Calculations on zinc metastannate (space group R32, no. 155) with SevenNet-l3i5 (machine-learned potential) yield a polycrystalline shear modulus in the Voigt-Reuss-Hill approximation of 48.63 GPa, a modulus of elasticity (Hill average) of 131.8 GPa, a C11 of 241.9 GPa, a C12 of 136.7 GPa, a C13 of 95.28 GPa and a C33 of 227.8 GPa.
With PBE, we obtain for ZnHgSeTe (space group R3m, no. 160) ((0001)-plane biaxial strain: +2.4%, cell clamped out of plane) (remark: without LO-TO splitting) a highest phonon wavenumber at q = 0 (without LO–TO splitting) of 184 1/cm.
Calculations on Al5N2PAs2 (space group R3m, no. 160) (-2.4% uniaxial deformation along [0001]) with PBE yield an average volume per atom of 17.2 Å³ per atom.
With PBEsol, we obtain for VGe2Bi (space group R3m, no. 160) (remark: doubtful: it includes the strain energy of another functional's geometry) an E_form of 0.28 eV/atom.
With LDA, we obtain for TiSi2O6 (space group C222) an average volume per atom of 15.2 Å³ per atom.
With PET-OMat-S (machine-learned potential), we obtain for Ni7Al2Si2 (space group P-6m2) a B0 of 171 GPa.
Calculations on MoNbN (space group P3m1, no. 156) with PBEsol yield a DOS within ~0.2 eV of EF of 0.598 states/eV per atom, a mean Fermi speed of 5.497 10⁵ m/s, a polycrystalline shear modulus in the Voigt-Reuss-Hill approximation of 105.0 GPa, a modulus of elasticity (Hill average) of 277.6 GPa, a C11 of 396.5 GPa and a C12 of 130.2 GPa.
With LDA, we obtain for Ga4InN5 (space group R3m, no. 160) ((0001) plane strained biaxially by +3%) a CBM effective mass of 0.10 m0.
Calculations on ZnHgSTe (space group P3m1, no. 156) (at 6 GPa) with PBEsol yield a lattice parameter along the a axis of 3.996 Å, a cell length c of 6.942 Å, a mass density of 7.362 g/cm³, an average nearest-neighbor distance of 2.433 Å, a min. Te–1NN distance of 2.559 Å and a maximum distance from Te to its first-shell neighbors of 2.705 Å.
With PBE+D3(BJ), we obtain for WSnS4 (space group P-6m2) (remark: without LO-TO splitting) a highest phonon wavenumber at q = 0 (without LO–TO splitting) of 402 1/cm.
Calculations on MnCrPSb (space group P3m1, no. 156) (at the lattice parameters of CrMnPAs) with r²SCAN yield a magnetization M of 1.16 Bohr magnetons per atom.
Calculations on Ta2W3 (space group Fmmm) (+1.2% biaxial strain in the (010) plane) with PBEsol yield a lattice parameter along the a axis of 3.226 Å, a lattice parameter b of 4.493 Å, a cell length c of 22.79 Å, a mass density of 18.36 g/cm³, an average nearest-neighbor distance of 2.750 Å and a min. Ta–1NN distance of 2.766 Å.
Calculations on CsRbPb2I6 (space group P4/mmm) (at 4.5 GPa) with HSE06 yield a calculated Eg of 1.18 eV.
Calculations on a 2D sheet of Mo2S3Se (in-plane strain: -0.5%, biaxial) with PET-MAD-S 1.6 (machine-learned potential) yield a strain energy of 0.760 meV atom⁻¹ and an average in-plane stress (tensile positive) of -0.825 N/m.
Calculations on Co6MoW (space group P-6m2, no. 187) ((0001)-plane biaxial strain: +1%, cell clamped out of plane) with PBEsol yield a magnetization M of 0.20 Bohr magnetons per atom.
With PBE, we obtain for HfSi2N4 (space group Cc, no. 9) (-2.4% uniaxial deformation along [100]) a hole eff. mass (directional harmonic avg.) of 2.277 m0, a strain energy of 5.281 meV atom⁻¹ and a uniaxial normal stress (compression negative) of -6.523 GPa.
Calculations on TiNb2HfC4 (space group R3m, no. 160) with LAK yield a DOS within ~0.2 eV of EF of 0.270 states/eV per atom.
Calculations on Nb3AsP2 (space group Cm, no. 8) with PET-MAD-S 1.6 (machine-learned potential) yield an E_form of -1.00 eV/atom.
Calculations on CdY2O4 (space group I4/mmm, no. 139) (at 4 GPa) with PBEsol yield a lattice parameter along the a axis of 4.055 Å, a cell length c of 11.13 Å, a mass density of 6.427 g/cm³, an average nearest-neighbor distance of 2.178 Å and a ⟨dNN⟩ (Cd site, 4-fold coordination) of 2.028 Å.
Calculations on SnGe (space group P63/mmc, no. 194) with GFN1-xTB (tight binding) (remark: doubtful: it relaxed to a cell whose proportions differ from the given one's by over 8%) yield an average volume per atom of 21.4 Å³ per atom.
Calculations on Al2In2NAs3 (space group Pm, no. 6) (-2.4% uniaxial deformation along [100]) with WC yield an average volume per atom of 21.4 Å³ per atom.
With MACE-MPA-0 (machine-learned potential), we obtain for AlGaCu2O4 (space group P2/m, no. 10) a B0 of 148 GPa.
With GW (G₀W₀@PBEsol), we obtain for LiC (space group Immm, no. 71) ((100) plane strained biaxially by -2.25%) a calculated Eg of 5.37 eV.
With r2SCAN+rVV10, we obtain for 2H-TaSe2 (space group P63/mmc) (remark: doubtful: it includes the strain energy of another functional's geometry) a ΔE (vs. R3m phase) of 1.97 meV atom⁻¹.
Calculations on CdFeNa2As2 (space group P-4m2, no. 115) (opposite spins on successive (100) layers) with PBE (remark: doubtful: it includes the strain energy of another functional's geometry) yield a ΔE relative to the FM-initialized calculation of -0.70 meV per Fe atom.
With PBE, we obtain for Sn5SSe2Te2 (space group Imm2, no. 44) an average volume per atom of 30.2 Å³ per atom.
With LDA (VWN), we obtain for BiRuSc2O6 (space group R3, no. 146) a DOS within ~0.2 eV of EF of 0.498 states/eV per atom, a DOS spin polarization near EF of -90.96 % and a maximum atom-resolved spin moment of 0.666 Bohr magnetons.
Calculations on trinickel boride (space group R-3c, no. 167) with SevenNet-0 (machine-learned potential) yield a lowest q = 0 optical phonon frequency ν_opt (minus sign if imaginary) of 64.83 1/cm.
Calculations on orthorhombic cesium lead tribromide with PBE yield an average volume per atom of 40.3 Å³ per atom. Measurements on CsPbBr3 (Pnma) find a volume of 39.66 Å³/atom (293 K, diffraction).
Calculations on iron (space group Fm-3m, no. 225) with PBEsol yield a C12 of 198.0 GPa and a C44 of 262.4 GPa.
Calculations on Al5InP6 (space group Pmm2, no. 25) (at the lattice parameters of InAl5As6) with PBE yield a hole eff. mass (directional harmonic avg.) of 0.466 m0.
With HSE06@PBE, we obtain for Ca2OCl2 (space group Cmmm, no. 65) a calculated Eg^dir of 5.723 eV.